DFT results

formula  space group  case  functional  remark  cell volume per atom [Å³ per atom]  observed
Nb$_2$YGe$_2$  I4/mmm  -  HSE12s  -  19  -
AgMgCsSe$_2$  Cmme  -  PET-OMat-S (machine-learned potential)  -  32  -
In2NP  Pmm2  -  r2SCAN  -  20  -
Zn$_3$BeSe$_2$Te$_2$  Pmm2  -  PET-MAD-S 1.6 (machine-learned potential)  -  24  -
InAlSb2  Pmm2  -  MS1  -  32  -
L12 SnNi$_3$  -  -  PBEsol  -  12  volume = 13.03 Å³/atom (diffraction)
InCd$_2$AgSe$_4$  I$\bar{4}$2m  -  r2SCAN  -  28  -
TiTaZnC  R3m  -  PET-MAD-S 1.6 (machine-learned potential)  -  14  -
L12 FePt3  Pm-3m  -  HSE06  not the ground state  15  volume = 14.42 Å³/atom (diffraction)
Zn$_2$KBO$_3$Cl$_2$  R32  (0001) biaxial strain, ε = -0.75%  HSE06  -  21  -
SnTiBa$_2$S$_6$  Fm$\bar{3}$m  -  HSE06  -  24  -
AgScY  I4mm  -  HSE06  -  25  -
Ra$_4$S$_3$O  C2/m  -  r2SCAN  -  32  -
Al$_2$PtMo  P4/mmm  (001) biaxial strain, ε = -3%  HSEsol+SOC  -  14  -
Mo$_3$CP$_2$  R32  -  PBEsol  -  13  -
TiScP$_2$  R$\bar{3}$m  at a pressure of 15 GPa  PBEsol  -  15  -
Ru$_3$Cr  Pm$\bar{3}$m  -  SevenNet-l3i5 (machine-learned potential)  -  14  -
AlZnCuCa  R3m  -  LDA  -  19  -
Pb4AsSbBr2  P2/m  -  HSE06  -  32  -
ordered Sc$_{0.5}$Al$_{0.5}$N  P2/m  -  PBEsol  -  10  -
NbCuO$_3$  C2/m  -  r2SCAN  -  14  volume = 13.54 Å³/atom (diffraction)
ordered La$_2$Pt$_2$Mg$_{0.5}$Cd$_{0.5}$  C2/m  -  PBEsol  -  23  -
SnPdNi  I4/mmm  -  r2SCAN  -  16  -
BaAu3Si  I4mm  -  TM  -  22  -